Within DFT (PBEsol), Bi4Al3GaO12 (space group P-1) (remark: without LO-TO splitting) is found to have a highest-frequency Γ mode without LO–TO splitting of 683 cm⁻¹.
ScCaGe2 (space group Amm2) was studied in MACE-MPA-0 (machine-learned potential), where its incompressibility equals 71 GPa.
NbTaCr (space group Imma) was studied in hybrid DFT (HSE06), where its DOS within ~0.2 eV of EF equals 0.407 states/eV per atom.
Y2SSe2 (space group Immm) ((100)-plane biaxial strain: +1.5%) was studied in DFT (PBEsol), where its volume equals 27.5 Å3/atom.
Within DFT (PBEsol), IrMoZrTi (space group F-43m) is found to have a frequency of the lowest Γ-point optical mode (negative values denote imaginary frequencies) of 162.3 cm⁻¹, a λep of 0.664 and a mean free path le of conduction electrons at 300 K of 4.581 nm.
Within DFT (PBEsol), Ga2IrRhBa (space group I-4m2) is found to have an elastic stiffness constant C33 of 86.61 GPa, an elastic stiffness constant C44 of 40.74 GPa, a direction-averaged Drude plasma frequency of 2.638 eV, a bare in-plane plasma frequency ωp,ab of 2.650 eV, a ⟨ρλ⟩ (orientational average) of 33.25 10⁻¹⁶ Ω m² and a ρλ perpendicular to the c-axis of 35.15 10⁻¹⁶ Ω m².
Mg5S3Te2 (space group I-4m2) was studied in MACE-MPA-0 (machine-learned potential), where its incompressibility equals 47 GPa.
Within DFT (PBEsol), CuAu2Ti (space group P4mm) is found to have an elastic stiffness constant C33 of 202.1 GPa, an elastic stiffness constant C44 of 67.52 GPa, a largest single-site spin moment (m_max) of 0.417 Bohr magnetons, a direction-averaged Drude plasma frequency of 3.276 eV, a bare in-plane plasma frequency ωp,ab of 3.301 eV and a Drude plasma frequency for light polarized along c of 3.226 eV.
Cd2Zn2S3Se (space group Cmm2) (+1.2% uniaxial strain along [010]) was studied in BEEF-vdW, where its strain energy per atom equals 0.548 meV/atom and its uniaxial stress (tension positive) equals 0.696 GPa.
B20 nickel monosilicide was studied in MS1, where its volume equals 11.1 Å3/atom. Experiment gives NiSi (Pnma) a volume of 12.10 Å³/atom (diffraction).
Within DFT (PBEsol), CaRbH2F (space group P4/mmm) (remark: without LO-TO splitting) is found to have a highest-frequency Γ mode without LO–TO splitting of 1134 cm⁻¹.
Within DFT (r2SCAN), Ca3GeO5 (space group P-43m) (in the Sr3GeO5 lattice) is found to have a theoretical E_gap of 2.74 eV.
TaZrBa2O6 (space group P4/mmm) was studied in PBEsol+U, where its volume equals 14.1 Å3/atom.
Within DFT (PBEsol), AlInAg2S2Se2 (space group P1) (remark: without LO-TO splitting) is found to have a highest-frequency Γ mode without LO–TO splitting of 415 cm⁻¹.
NaSbO2 (space group C2/c) was studied in DFT (PBEsol) (remark: doubtful: it relaxed to a cell whose proportions differ from the given one's by over 8%), where its incompressibility equals 41 GPa.
InPt2TiCa (space group I-4m2) was studied in DFT (PBEsol) (remark: without LO-TO splitting), where its highest-frequency Γ mode without LO–TO splitting equals 234 cm⁻¹.
InHf2N (space group P6_3/mmc) ((11-20)-plane biaxial strain: +3%) was studied in MS-B86bl, where its DOS within ~0.2 eV of EF equals 0.364 states/eV per atom, its strain energy per atom equals 26.16 meV/atom and its avg. in-plane stress (+ = tension) equals 8.229 GPa.
RbNS3 (space group R3m) was studied in r2SCAN+SOC (remark: doubtful: it includes the strain energy of another functional's geometry), where its E_form equals -0.07 eV/atom.
NiPdLa2Sb2 (space group P-6m2) was studied in PET-OMat-S (machine-learned potential), where its E_form equals -0.99 eV/atom.
AlSc5N6 (space group Pmmm) was studied in TPSSh, where its theoretical lowest direct band-gap energy E_dir equals 0.838 eV.
Al3TaTi2 (space group P2/m) was studied in DFT (r2SCAN), where its DOS within ~0.4 eV of EF equals 0.638 states/eV per atom.
Within DFT (PBEsol), rhombohedral barium titanate ([11-20] axis strained uniaxially by +0.5%) is found to have a frequency of the lowest Γ-point optical mode (negative values denote imaginary frequencies) of 150.8 cm⁻¹, a κl,avg (300 K) of 5.922 W/m-K, a basal-plane (⊥ c) lattice thermal conductivity at T = 300 K of 5.987 W/m-K, a κL,c(300 K) of 5.792 W/m-K and an isotropic average of the lattice thermal conductivity tensor at 300 K in the absence of isotopic disorder of 5.944 W/m-K. In the lab, unstrained BaTiO3 (P4mm) shows a thermal conductivity of 4.8 W/(m K) (250 K), a thermal conductivity of 4.2 W/(m K) (single crystal, in the basal plane, 295 K, scanning thermal microscopy) and a thermal conductivity of 4 W/(m K) (along c, 300 K, steady state).
Rh6MoTa (space group P-6m2) was studied in DFT (PBEsol), where its room-temperature resistivity equals 13.0 μΩ·cm.
Within MACE-MPA-0 (machine-learned potential), AgBaGe3 (space group I4mm) is found to have a volume of 23.8 Å3/atom.